First-principles data

According to OFR2, Zn2SnTe4 in P-42m, tetragonal has a mean atomic volume of 31.0 A^3/atom.
According to N12, Sc2WC2 in C2/c, monoclinic has a mean atomic volume of 13.4 A^3/atom.
At the HSE06 level, Ga5AlP2As4 in R3, rhombohedral (+1.2% uniaxial strain along [1-100]) shows a mean atomic volume of 22.2 A^3/atom.
At the PBEsol level, SrPdP in P-6m2 shows a mean atomic volume of 21.5 A^3/atom.
According to PET-OMat-S (machine-learned potential), tetragonal rutile tin dioxide (+1.6% uniaxial strain along [110]) has a mean atomic volume of 12.8 A^3/atom. Experiment gives unstrained SnO2 (P42/mnm) a volume of 11.92 Å³/atom (diffraction).
At the HSE06 level, KRb2Cu3P2 in R-3m shows a mean atomic volume of 25.9 A^3/atom.
According to PET-OMat-S (machine-learned potential), VPt in P4/mmm, tetragonal (+4.5% biaxial strain in the (100) plane) has a mean atomic volume of 15.3 A^3/atom. Experimentally, unstrained VPt (P4/mmm) has a volume of 14.08 Å³/atom (diffraction).
According to PET-OMAD-S+D3(BJ) (machine-learned potential), W2MoS3Se3 in Cm, monoclinic has a mean atomic volume of 17.6 A^3/atom.
At the r2SCAN+rVV10 level, Sc3AlN in P63/mmc, hexagonal shows a mean atomic volume of 17.6 A^3/atom.
According to GFN1-xTB (tight binding), In4P3Sb in Pmm2, orthorhombic has a mean atomic volume of 28.2 A^3/atom.
According to SevenNet-l3i5 (machine-learned potential), BaCaSeS in P1 has a mean atomic volume of 30.0 A^3/atom.
At the PET-OMat-S (machine-learned potential) level, BeZn3S2Se2 in Amm2, orthorhombic shows a mean atomic volume of 20.3 A^3/atom.
At the TM level, Co2Fe7 in P-31m, trigonal (remark: doubtful: the cells may be in different spin or electronic states, so their differences needn't come from the stated change) shows a mean atomic volume of 9.9 A^3/atom.
According to r2SCAN+SOC, Ag9Au in P4/mmm, tetragonal has a mean atomic volume of 17.3 A^3/atom.
At the r2SCAN+rVV10 level, Mn2B2Si in Cmmm, orthorhombic (-1.6% biaxial strain in the (001) plane) shows a mean atomic volume of 8.1 A^3/atom.
At the r2SCAN level, SnGe5N8 in F-43m, cubic (-1.6% biaxial strain in the (001) plane) shows a mean atomic volume of 10.3 A^3/atom.
At the HSE06 level, La2Zr2O5Te2 in I4/mmm shows a mean atomic volume of 21.0 A^3/atom.
At the SevenNet-l3i5 (machine-learned potential) level, SrCu in R-3m, rhombohedral (-1% uniaxial strain along [0001]) shows a mean atomic volume of 31.2 A^3/atom.
At the HSE06 level, Fe8SbAs3 in I4mm shows a mean atomic volume of 15.2 A^3/atom.
According to PBEsol, YAlTe3 in P21/m, monoclinic has a mean atomic volume of 34.4 A^3/atom.
According to r2SCAN, fluorite-type platinum dialuminide in Fm-3m, cubic (-1.2% uniaxial strain along [111]) has a mean atomic volume of 17.1 A^3/atom. As measured, unstrained PtAl2 (Fm-3m) has a volume of 17.20 Å³/atom (diffraction).
According to r2SCAN, In2Al2PAs3 in P3m1, trigonal has a mean atomic volume of 24.9 A^3/atom.
According to HSE06, 1:2 ordered perovskite barium calcium tantalate has a mean atomic volume of 14.7 A^3/atom.
At the PBEsol level, C54 titanium digermanide (+0.5% biaxial strain in the (001) plane) shows a mean atomic volume of 15.6 A^3/atom. Experimentally, unstrained TiGe2 (Fddd) has a volume of 15.97 Å³/atom (diffraction).